Computed values

Formula	Symmetry	experiment	Theory	Remark	Result
La4N2S3	C2/c	-	HSE06	-	calculated minimum vertical gap between the valence and conduction bands 2.66 eV; calculated electronic band gap E$_{g}$ with SOC included 2.58 eV
CdRb$_{2}$CsCl$_{5}$	I4/mcm	-	HSE06	-	calculated minimum vertical gap between the valence and conduction bands 4.88 eV; calculated electronic band gap E$_{g}$ with SOC included 4.83 eV
BiI$_{3}$O$_{9}$	P2$_{1}$/c	-	HSE06	-	calculated minimum vertical gap between the valence and conduction bands 4.25 eV; calculated electronic band gap E$_{g}$ with SOC included 3.90 eV; calculated smallest direct gap including spin–orbit coupling (SOC) 3.90 eV
RbSbP$_{2}$S$_{6}$	P2$_{1}$	-	r2SCAN+rVV10	-	calculated minimum vertical gap between the valence and conduction bands 2.51 eV; calculated electronic band gap E$_{g}$ with SOC included 2.47 eV
C$_{7}$H$_{5}$ClN$_{2}$O$_{2}$	P$\bar{1}$	-	HSE06	-	calculated minimum vertical gap between the valence and conduction bands 3.33 eV; calculated electronic band gap E$_{g}$ with SOC included 3.07 eV
Cs2ZnGeTe4	I-42m	-	HSE06	-	calculated minimum vertical gap between the valence and conduction bands 1.86 eV; calculated electronic band gap E$_{g}$ with SOC included 1.06 eV; calculated smallest direct gap including spin–orbit coupling (SOC) 1.84 eV
In$_{6}$TeO$_{12}$	R$\bar{3}$	-	HSE06	-	calculated minimum vertical gap between the valence and conduction bands 2.87 eV; calculated electronic band gap E$_{g}$ with SOC included 2.87 eV; calculated smallest direct gap including spin–orbit coupling (SOC) 2.87 eV
Li$_{3}$Sb (lithium antimonide)	Fm$\bar{3}$m	band gap = 1.25 eV (β); Li3Sb (Fm-3m): smallest direct gap = 3.1 eV (film, optical)	HSE06	-	calculated minimum vertical gap between the valence and conduction bands 3.03 eV; calculated electronic band gap E$_{g}$ with SOC included 0.98 eV; calculated smallest direct gap including spin–orbit coupling (SOC) 2.82 eV
Ge$_{2}$ON$_{2}$	Cc	-	HSE06	-	calculated minimum vertical gap between the valence and conduction bands 4.29 eV; calculated electronic band gap E$_{g}$ with SOC included 4.07 eV
HoNdGeCl$_{2}$	P3m1	-	r2SCAN+rVV10	4f levels left out	calculated minimum vertical gap between the valence and conduction bands 0.60 eV
CaTlNaBr$_{4}$	Imma	-	HSE06	-	calculated minimum vertical gap between the valence and conduction bands 4.81 eV; calculated electronic band gap E$_{g}$ with SOC included 4.34 eV; calculated smallest direct gap including spin–orbit coupling (SOC) 4.51 eV
MnMgB$_{14}$	Imma	-	HSE06	-	calculated minimum vertical gap between the valence and conduction bands 0.75 eV
orthorhombic iron disulfide	-	-	HSE06	-	calculated minimum vertical gap between the valence and conduction bands 2.91 eV; calculated electronic band gap E$_{g}$ with SOC included 2.22 eV
Bi$_{2}$Te$_{3}$ (bismuth telluride)	Pnma	Bi2Te3 (R-3m): smallest direct gap = 0.18 eV; Bi2Te3 (rhombohedral tetradymite, R-3m): band gap = 0.13 eV (earlier experiments)	HSE06	-	calculated minimum vertical gap between the valence and conduction bands 0.98 eV; calculated electronic band gap E$_{g}$ with SOC included 0.33 eV; calculated smallest direct gap including spin–orbit coupling (SOC) 0.34 eV
Ac$_{2}$LiSbO$_{6}$	C2/m	-	HSE06	-	calculated minimum vertical gap between the valence and conduction bands 5.97 eV; calculated electronic band gap E$_{g}$ with SOC included 5.64 eV; calculated smallest direct gap including spin–orbit coupling (SOC) 5.88 eV
UCu$_{2}$NaBr$_{8}$	P$\bar{1}$	-	HSE06	-	calculated minimum vertical gap between the valence and conduction bands 1.42 eV
CrGa$_{3}$Mg$_{2}$S$_{8}$	R$\bar{3}$m	-	HSE06	-	calculated minimum vertical gap between the valence and conduction bands 2.34 eV
VGa$_{2}$Br$_{8}$	C2/m	-	HSE06	-	calculated minimum vertical gap between the valence and conduction bands 3.18 eV
C$_{14}$H$_{12}$Br$_{2}$CoO$_{6}$	C2/c	-	HSE06	-	calculated minimum vertical gap between the valence and conduction bands 2.88 eV
CrSc$_{2}$MnO$_{6}$	P2$_{1}$/c	-	r2SCAN+U	-	calculated minimum vertical gap between the valence and conduction bands 1.70 eV
C$_{6}$H$_{17}$GeN$_{3}$S$_{3}$	P$\bar{1}$	-	r2SCAN+rVV10	-	calculated minimum vertical gap between the valence and conduction bands 3.28 eV
K2PtTeSe	Imm2	-	r2SCAN+rVV10	-	calculated minimum vertical gap between the valence and conduction bands 1.67 eV; calculated electronic band gap E$_{g}$ with SOC included 1.02 eV
V$_{2}$PaKO$_{8}$	P$\bar{3}$m1	-	HSE06	-	calculated minimum vertical gap between the valence and conduction bands 4.76 eV; calculated electronic band gap E$_{g}$ with SOC included 4.64 eV; calculated smallest direct gap including spin–orbit coupling (SOC) 4.70 eV
CsTl2SrCl5	Immm	-	HSE06	-	calculated minimum vertical gap between the valence and conduction bands 5.09 eV; calculated electronic band gap E$_{g}$ with SOC included 4.71 eV; calculated smallest direct gap including spin–orbit coupling (SOC) 4.71 eV